Calculated properties

PBE run on NbBiCl (P3m1), 2D sheet, 3 ML finished: calculated Eg = 0.00 eV
HSE03 run on Sc₄AlN₅(0 1 0) slab (Immm), film 6.7 angstroms in thickness finished: calculated Eg = 1.34 eV
HSE06@PBE run on B1 AgBr(0 0 1) slab, film 14.6 angstroms in thickness finished: calculated Eg = 2.10 eV [measured: bulk AgBr (Fm-3m): band gap 2.5 eV (powder, UV-vis diffuse reflectance)]
PBE run on ScInO3 (R-3) finished: calculated Eg = 3.10 eV
HSE06@PBE run on Cs₃AuGe₄ (Pmmn) finished: calculated Eg = 1.31 eV
HSE03 run on Tl₂O (R3̄m), 2D sheet, 2 ML finished: calculated Eg = 1.21 eV
HSE06@PBE run on AlN (F-43m), (110) surface, 20.1 Å film finished: calculated Eg = 4.10 eV [measured: bulk AlN (zinc blende, F-43m): band gap 5.34 eV (indirect)]
HSE06 run on HfSTe, sheet finished: calculated Eg = 0.33 eV
HSE06@PBE run on InGa₅P₃As₃(101̄0) slab (P31m), film 18.1 angstroms in thickness finished: calculated Eg = 1.59 eV
HSE06@PBE run on BiInSe₂Te (R3m), 2D sheet, 2 ML finished: calculated Eg = 1.09 eV
HSE06 run on NaBiSeTe (R3m), (11-20) surface, 8.7 Å film finished: calculated Eg = 2.00 eV
LDA run on PdNi3GeSi (P21/m), (010) surface, 5.6 Å film finished: calculated Eg = 0.00 eV
HSE06 run on InS (P6₃/mmc) finished: calculated Eg = 1.69 eV [measured: InS (Pnnm): band gap 1.9 eV (single crystal, 300 K, optical measurements)]
vdW-DF-cx run on SrCo2As2 (I4/mmm) finished: calculated Eg = 0.00 eV
PBEsol run on ScAlN₂(112̄0) slab (P3m1), film 8.3 angstroms in thickness finished: calculated Eg = 2.16 eV
SCAN run on MoSSe (Imm2), 2D sheet, 1 monolayer finished: calculated Eg = 1.71 eV [measured: MoSSe (Janus 1H monolayer, P3m1): optical gap 1.75 eV (monolayer, 77 K, photoluminescence)]